Simulation summary

Q: What does PBE+U give for K2B2MnO6 [R-3m]?
A: The volume per atom is 12.0 Å³ per atom.

Q: What does DFT (r2SCAN) give for rutile FeF2 [P42/mnm] (+1% uniaxial strain along [001])?
A: The volume per atom is 12.0 Å³ per atom.
When unstrained FeF2 (P42/mnm) is measured, the volume is 12.17 Å³/atom (diffraction).

Task: estimate the DFT (PBEsol) result for TaNb₃WC₅ [No. 160].
Answer: volume per atom 10.8 Å³ per atom

Task: estimate the GFN1-xTB (tight binding) result for Ag3CuCl2Br2 [R-3m] (at 4 GPa).
Answer: volume per atom 20.6 Å³ per atom

Task: estimate the DFT (r2SCAN) result for YScO3 [R-3c].
Answer: volume per atom 12.5 Å³ per atom

Task: estimate the MACE-MPA-0 (machine-learned potential) result for Ge₃C [No. 156].
Answer: volume per atom 16.9 Å³ per atom

Q: What does SevenNet-0 (machine-learned potential) give for tungsten disilicide [No. 225]?
A: The volume per atom is 16.9 Å³ per atom.
Experiment gives WSi2 (I4/mmm) a volume of 13.48 Å³/atom (diffraction).

Task: estimate the EAM (force field) result for CoFe [C2/m].
Answer: volume per atom 11.4 Å³ per atom
In the lab, CoFe (Pm-3m) shows a volume of 11.66 Å³/atom (diffraction).

Task: estimate the PBEsol+D3(BJ) result for magnesium tin nitride [No. 156].
Answer: volume per atom 14.1 Å³ per atom

Q: What does SevenNet-l3i5 (machine-learned potential) give for NaLiZnO₂ [No. 107] (under 7.5 GPa pressure)?
A: The volume per atom is 11.7 Å³ per atom.

Task: estimate the AM05 result for KCaZrBiO₆ [No. 216].
Answer: volume per atom 14.3 Å³ per atom

Task: estimate the DFT (PBEsol) result for hcp Cu [P63/mmc] (+1% biaxial strain in the (11-20) plane).
Answer: volume per atom 11.4 Å³ per atom
In experiments on unstrained Cu (Fm-3m), the volume is 11.81 Å³/atom (diffraction).

Task: estimate the DFT (LDA) result for rock-salt AlSb [Fm-3m].
Answer: volume per atom 22.9 Å³ per atom
Experiment gives AlSb (F-43m) a volume of 28.86 Å³/atom (diffraction).

Q: What does DFT (r2SCAN) give for CdSnMgO3 [Pmm2]?
A: The volume per atom is 17.3 Å³ per atom.

Q: What does DFT (r2SCAN) give for PbSi3C2Ge2 [Cmm2] (-2% uniaxial strain along [001])?
A: The volume per atom is 16.7 Å³ per atom.

Q: What does PET-OMat-S (machine-learned potential) give for Cu₆NBr₃ [No. 225]?
A: The volume per atom is 17.5 Å³ per atom.

Task: estimate the DFT (PBEsol) result for silica [No. 40] (ε_biax = -1% in the (100) plane).
Answer: volume per atom 15.2 Å³ per atom
In the lab, unstrained SiO2 (P3121) shows a volume of 12.62 Å³/atom (diffraction).

Q: What does DFT (PBEsol) give for Ga3AlAs4 [Cm] (Cm order with 46% unlike pairs)?
A: The volume per atom is 23.0 Å³ per atom.

Q: What does DFT (r2SCAN) give for silver plumbite [No. 15] (ε_biax = -1.5% in the (001) plane)?
A: The volume per atom is 17.4 Å³ per atom.
In experiments on unstrained Ag2PbO2 (C2/c), the volume is 17.30 Å³/atom (diffraction).

Q: What does vdW-DF-cx give for 2H-SnS2 [P-3m1] (-0.5% biaxial strain in the (0001) plane)?
A: The volume per atom is 22.6 Å³ per atom.

Q: What does PET-OMat-S (machine-learned potential) give for Ca₂LaTaN₄ [No. 119]?
A: The volume per atom is 14.5 Å³ per atom.

Q: What does PET-OMat-S (machine-learned potential) give for ordered Zn₀.₅Cd₀.₅O [No. 123] (under 3 GPa pressure)?
A: The volume per atom is 11.9 Å³ per atom.

Task: estimate the SCAN result for Li₆CSe [No. 187].
Answer: volume per atom 13.2 Å³ per atom

Task: estimate the DFT (PBE) result for Ba₂TiSnO₆ [No. 225].
Answer: volume per atom 13.9 Å³ per atom

Q: What does MACE-MPA-0 (machine-learned potential) give for Sr₂BiNbS₆ [No. 123]?
A: The volume per atom is 26.6 Å³ per atom.

Q: What does PET-OMAD-S (machine-learned potential) give for indium antimonide [No. 71] (ε_biax = -1% in the (100) plane)?
A: The volume per atom is 26.3 Å³ per atom.
Experimentally, unstrained InSb (F-43m) has a volume of 33.98 Å³/atom (diffraction).

Q: What does DFT (PBE) give for ZnTe [F-43m] (+3% biaxial strain in the (001) plane)?
A: The volume per atom is 30.6 Å³ per atom.
In experiments on unstrained ZnTe (F-43m), the volume is 28.22 Å³/atom (diffraction).

Q: What does DFT (PBE) give for InAlZnO₄ [No. 160]?
A: The volume per atom is 11.6 Å³ per atom.

Task: estimate the PET-OMAD-S (machine-learned potential) result for ZrMg [No. 221].
Answer: volume per atom 21.1 Å³ per atom

Q: What does DFT (r2SCAN) give for TaGe2Sb [R3m]?
A: The volume per atom is 20.8 Å³ per atom.

Q: What does DFT (PBE) give for HfZrGe₂O₈ [No. 3] (ε_biax = -1% in the (100) plane)?
A: The volume per atom is 12.8 Å³ per atom.

Q: What does PET-OMAD-S (machine-learned potential) give for GeSi3C3Sn [Cm] (+1.5% biaxial strain in the (001) plane)?
A: The volume per atom is 14.2 Å³ per atom.